DFT results

[GGA-PBEsol] As2KMg2Na (#99), +3% isotropic strain within the (100) plane: lattice constant c = 7.689 Å, density = 2.780 g/cm³, mean distance to the nearest neighbour = 2.907 Å, shortest distance from Mg to its first shell of neighbours = 2.682 Å, longest distance from Mg to its first shell of neighbours = 2.760 Å, strain normal to the (100) plane = -0.972 %
[GGA-PBE] AuAgCd6 (R-3m), on the lattice of AuAgIn6: density of states within about 0.2 eV of the Fermi level = 0.380 states/eV per atom
[PBE+D3(BJ)] WSSe (P-6m2): calculated band gap = 0.83 eV; vs expt.: WSSe (P3m1): optical gap = 1.84 eV (film, 1 layer, photoluminescence band centre)
[SevenNet-0+D3(BJ) (machine-learned potential)] HfGeO4 (I-4m2), at 6 GPa: volume = 12.1 Å³ per atom; vs expt.: HfGeO4 (I41/a) at ambient pressure: volume = 10.34 Å³/atom (diffraction)